DFT results

| compound | space group | system | measured | functional | result |
|---|---|---|---|---|---|
| cobalt phosphosulphide (CoPS) | P21/c | - | - | mBEEF | calculated smallest direct gap 1.248 eV |
| Ba4ISbTe2 | I4/mmm | - | - | r2SCAN+rVV10 | calculated smallest direct gap 0.933 eV |
| N2OScTa | P4mm | at 10 GPa | - | HSE12s+SOC | calculated smallest direct gap 2.299 eV; hole mass (harmonic mean over directions) 0.505 m_e; elastic constant C11 328.6 GPa; elastic constant C12 116.2 GPa; elastic constant C13 135.0 GPa; elastic constant C33 132.6 GPa |
| Al2LaO6Sc | P4/mmm | at 6 GPa | - | HSE06 | calculated smallest direct gap 4.141 eV |
| carbon dioxide (CO2) | R-3m | - | - | r2SCAN+D3(BJ) | calculated smallest direct gap 8.153 eV |
| KIBr2 | P63/mmc | - | - | M08-HX | calculated smallest direct gap 5.479 eV |
| CaH4K2 | I4/mmm | - | - | PBEsol | calculated smallest direct gap 3.282 eV |
| B2CdGeO6 | R-3 | - | - | LDA | calculated smallest direct gap 3.734 eV |
| O3RuTi | R3c | - | - | ωB97X | calculated smallest direct gap 5.913 eV |
| vacancy-ordered double perovskite Cs2SnBr6 | Fm-3m | - | - | HSE06 | calculated smallest direct gap 2.342 eV |
| CdSnO3 | R-3c | +1% biaxial strain in the (0001) plane | unstrained CdSnO3 (Pnma): band gap 3.0 eV (powder) | DD-r2SCANH | calculated smallest direct gap 2.910 eV; median energy of the optical transitions 10.32 eV |
| IO6SrTl | P312 | - | - | HSEsol | calculated smallest direct gap 3.320 eV |